DFT results

With PET-OMAD-S (machine-learned potential), we obtain for Cd4Te3S [P-43m] an energy relative to the composition-weighted average of CdTe and CdS in their F-43m forms of 24.67 meV atom⁻¹. Calculations on ordered In0.5Ga0.5S [P21/m] (+1.6% biaxial strain in the (010) plane) with PBEsol yield a mean atomic volume of 27.5 Å^3/atom. Calculations on RhTeS2 [C2/m] (+0.8% biaxial strain in the (001) plane) with PBEsol yield a mean atomic volume of 20.9 Å^3/atom. Calculations on RbAuF4 [Immm] with BEEF-vdW yield a mean atomic volume of 19.4 Å^3/atom. Experimentally, RbAuF4 (I4/mcm) has a volume of 18.86 Å³/atom (diffraction). Calculations on TiPtZn [Cmcm] with PBEsol (remark: without LO-TO splitting) yield a top zone-centre optical mode of 265 cm⁻¹. With HSE06, we obtain for CoAlSi [P21/m] a min. optical phonon freq. at Γ (imag. as negative) of 187.5 cm⁻¹. With r2SCAN, we obtain for Mn5Ru [Cmmm] (remark: doubtful: it relaxed to a cell whose proportions differ from the given one's by over 8%) an E_form of -0.02 eV per atom. Calculations on Cs2BiF6 [P-3m1] with r2SCAN (remark: doubtful: the average over energy may be far from the value at the Fermi level itself, and can even change the other way) yield an electronic density of states near the Fermi level (within about 0.4 eV) of 0.305 states/eV per atom. Calculations on K2RbTlI4 [P2/m] with PET-OMat-S (machine-learned potential) yield a mean atomic volume of 47.6 Å^3/atom. Calculations on ScHfTi2N4 [P2/m] with HSE06 yield an electronic density of states near the Fermi level (within about 0.2 eV) of 0.303 states/eV per atom. Calculations on Ca2Zn3CdSe4Te2 [P1] with r2SCAN+D3(BJ) yield a m_e* of 0.18 m_0. Calculations on tetragonal KN3 [I4/mcm] (-2% uniaxial strain along [100]) with PBEsol yield a mean atomic volume of 16.1 Å^3/atom. When unstrained KN3 (I4/mcm) is measured, the volume is 16.62 Å³/atom (diffraction).